First-principles data

ordered SnS1.5Se0.5 (C2/m, monoclinic), freestanding sheet, 2-layer-thick film; DFT (LDA); harmonic average of the effective mass of holes over crystal directions: 0.349 m_0
monoclinic InSe (C2/m, monoclinic); DFT (LDA); harmonic average of the effective mass of holes over crystal directions: 0.208 m_0; vs experiment: InSe (gamma-rhombohedral, R3m): hole mass = 0.17 m_e (along c, quoted measured value from earlier work)
α-Bi2Se3, freestanding sheet, 2-layer-thick film; PBE+D3(BJ); harmonic average of the effective mass of holes over crystal directions: 0.432 m_0
La2Y2ScAl3O12 (P-4, tetragonal); DFT (PBE); harmonic average of the effective mass of holes over crystal directions: 1.092 m_0
MgZn3SSeTe2 (Pm); DFT (PBEsol); harmonic average of the effective mass of holes over crystal directions: 0.309 m_0; mixing energy relative to Mg4SSeTe2 and Zn4SSeTe2 in the Pm structure: 19.42 meV per atom
ScBiSb2Te6 (Pm, monoclinic); PBE+D3(BJ); harmonic average of the effective mass of holes over crystal directions: 0.125 m_0; GH: 21.96 GPa; Young's modulus E in the Hill approximation: 54.56 GPa; highest phonon frequency at q = 0 for the cell used in the calculation: 217.8 cm^-1; mixing energy relative to BiSbTe3 and ScSbTe3 in the P2/m structure: -2.144 meV per atom
ordered Zn0.75Cd0.25O (P-43m, cubic); DFT (PBE) (remark: doubtful: the gap is so narrow that the bands may be inverted); harmonic average of the effective mass of holes over crystal directions: 0.197 m_0
ordered In0.5Al0.25Ga0.25S0.5Se0.5 (Pm, monoclinic); r²SCAN+D4; harmonic average of the effective mass of holes over crystal directions: 0.363 m_0